Simulation summary

HSE06+D3 predicts that Ba3MgCd5As6 (P31m) has a theoretical smallest valence-to-conduction band separation at the same k-point of 1.30 eV, a theoretical Eg (with SOC) of 1.19 eV, a ρ of 6.17 g/cm³ and an energy above the convex hull of competing phases of 0 meV atom⁻¹.

HSE06 predicts that YNb3O6 (R32) has a theoretical smallest valence-to-conduction band separation at the same k-point of 2.34 eV and a ρ of 6.10 g/cm³.

In experiments on CuI (F-43m), the band gap is 2.95 eV and the density is 5.653 g/cm³ (288 K). HSEsol predicts that γ-copper monoiodide (F-43m) has a theoretical smallest valence-to-conduction band separation at the same k-point of 2.58 eV, a ρ of 5.88 g/cm³ and an energy above the convex hull of competing phases of -68 meV atom⁻¹.

HSE06 gives PbLaBi3Nb2O11Te (P21) a theoretical smallest valence-to-conduction band separation at the same k-point of 1.66 eV.

HSE06 predicts that antifluorite dilithium sulfide (Fm-3m) has a theoretical smallest valence-to-conduction band separation at the same k-point of 5.35 eV.

HSE06 predicts that Zr3Pt3Sb4 (I-43d) has a theoretical smallest valence-to-conduction band separation at the same k-point of 1.37 eV.

HSE06 gives Ca2AsI (R-3m) a theoretical smallest valence-to-conduction band separation at the same k-point of 2.56 eV.

HSE06 predicts that Bi2TeF4 (R-3m) has a theoretical smallest valence-to-conduction band separation at the same k-point of 2.31 eV.

PBE0 gives Ra2LuTaO6 (P-3m1) a theoretical smallest valence-to-conduction band separation at the same k-point of 5.76 eV, a theoretical Eg (with SOC) of 5.65 eV, a ρ of 9.53 g/cm³ and an energy above the convex hull of competing phases of 47 meV atom⁻¹.

HSE06 gives hexagonal Bi2Ge2Te5 a theoretical smallest valence-to-conduction band separation at the same k-point of 0.91 eV.

HSE06 predicts that TiSiO4 (titanium orthosilicate) (Cmc21) has a theoretical smallest valence-to-conduction band separation at the same k-point of 3.78 eV.

HSE06 predicts that chalcopyrite BeGeAs2 has a theoretical smallest valence-to-conduction band separation at the same k-point of 1.71 eV.

HSE06 gives Pb2CdS3 (P-3m1) a theoretical smallest valence-to-conduction band separation at the same k-point of 1.33 eV.

r2SCAN predicts that LiSi2As3 (Cmc21) has a theoretical smallest valence-to-conduction band separation at the same k-point of 1.72 eV.

HSE06 gives SrCaTa3NbSi8O28 (P1) a theoretical smallest valence-to-conduction band separation at the same k-point of 5.46 eV.

Experimentally, WSeS (alloy, P63/mmc) has an optical gap of 1.77 eV (1 layer, micro-photoluminescence peak). r2SCAN+rVV10 predicts that WSeS (tungsten sulfide selenide) (R3m) has a theoretical smallest valence-to-conduction band separation at the same k-point of 1.85 eV.